Computed values

1. alpha-AlAsO4, +1.5% biaxial strain in the (0001) plane: r2SCAN mean atomic volume 14.1 A^3/atom; vs experiment: unstrained AlAsO4 (P3121): volume = 13.68 Å³/atom (diffraction)